DFT results

formula, symmetry, system, functional, remark, highest Γ-point phonon frequency [cm^-1], experiment
AlAs3Ga2, Imm2, +1.5% equibiaxial strain in (001), GFN1-xTB (tight binding), without LO-TO splitting, 314, -
B2 AlNi, Pm-3m, +1.5% equibiaxial strain in (111), PBE, without LO-TO splitting, 297, -
AlAs6GaIn4, P3m1, -, PET-OMAD-S (machine-learned potential), without LO-TO splitting, 341, -
ordered HgSe0.2Te0.8, Imm2, -, Stillinger-Weber (force field), without LO-TO splitting, 202, -
O5RbV2, Pmmn, -, SevenNet-l3i5 (machine-learned potential), without LO-TO splitting, 997, -
MgCd2Se3, P3m1, -, PBE, without LO-TO splitting, 278, -
ordered In0.75Ga0.25Te, I-42m, -, MACE-MPA-0 (machine-learned potential), without LO-TO splitting, 194, -
ordered MgZr0.5Ti0.5S3, R3, -, PET-OMAD-S (machine-learned potential), without LO-TO splitting, 351, -
HfO4Sn, Cmmm, sheared by +4.5% between the [010] and [001] axes, PET-OMat-S (machine-learned potential), without LO-TO splitting, 737, -
Ga2AlPAs2, I-4m2, -1.2% biaxial strain in the (100) plane, PBEsol, without LO-TO splitting, 393, -
hcp Re, -, +1% equibiaxial strain in (11-20), EAM (force field), without LO-TO splitting, 243, -
ordered CdSe0.8Te0.2, I-4m2, -, PET-OMAD-S (machine-learned potential), without LO-TO splitting, 190, -
tetragonal SrC2, I4/mmm, +3% uniaxial strain along [001], PBE, without LO-TO splitting, 1841, unstrained SrC2 (I4/mmm): highest zone-centre phonon 1850 cm⁻¹ (powder)
CsI6RbSn, F-43m, -, PBE, without LO-TO splitting, 150, -
W5Ge3, P63/mcm, -, PET-OMat-S (machine-learned potential), without LO-TO splitting, 301, -
MoW2, P-3m1, -1.5% equibiaxial strain in (0001), PBE, without LO-TO splitting, 238, -
O6Pb2SnZr, Pmm2, -, SevenNet-l3i5 (machine-learned potential), without LO-TO splitting, 674, -
cubic BaO3Zr, Pm-3m, pressure: 3 GPa, PBE, without LO-TO splitting, 499, "BaO3Zr (cubic perovskite, Pm-3m) at ambient pressure: highest zone-centre phonon 520 cm⁻¹ (ceramic, IR spectroscopy)"
Hg6S5Se, P3m1, -, Stillinger-Weber (force field), without LO-TO splitting, 347, -
zincblende Si0.5Ge0.5, F-43m, sheared by +5.4% between the [110] and [001] axes, r2SCAN, without LO-TO splitting, 425, "Si0.5Ge0.5 (diamond-type random alloy, Fd-3m): highest zone-centre phonon 490 cm⁻¹ (film, 300 K, Raman scattering)"
S2Sn, Fd-3m, -, PBE, without LO-TO splitting, 305, "S2Sn (P-3m1): highest zone-centre phonon 339 cm⁻¹ (single crystal, room-temperature far-infrared reflectivity)"
MgI2, -, sheet, vdW-DF-C09, without LO-TO splitting, 344, -
rutile GeO2, P42/mnm, "+3% (001) biaxial strain, out-of-plane dimension fixed", PBE, without LO-TO splitting, 724, "unstrained GeO2 (rutile, P42/mnm): highest zone-centre phonon 870 cm⁻¹ (single crystal, nonpolarized backscattering Raman)"
O4SiTi, Cmmm, -, PBE, without LO-TO splitting, 829, -
AgNa3O3, P42/mnm, -, SevenNet-l3i5 (machine-learned potential), without LO-TO splitting, 545, -
LaO3Sc, P3m1, -, PBEsol, without LO-TO splitting, 576, -
ordered Hf0.25Zr0.75O2, Immm, -, MACE-MPA-0 (machine-learned potential), without LO-TO splitting, 729, -
AgCl2Cu, R-3m, -, PET-OMat-S (machine-learned potential), without LO-TO splitting, 198, -
CsHf2O6Y, P4/mmm, -, MACE-MPA-0 (machine-learned potential), without LO-TO splitting, 797, -
CdI2-type HfSe2, -, "+3% (0001) biaxial strain, out-of-plane dimension fixed", rev-vdW-DF2, without LO-TO splitting, 201, -
ordered In0.5Ga0.5Se, -, 2D form, MACE-MPA-0+D3(BJ) (machine-learned potential), without LO-TO splitting, 257, -
ordered HgS0.25Se0.25Te0.5, R3m, -, MACE-MPA-0 (machine-learned potential), without LO-TO splitting, 218, -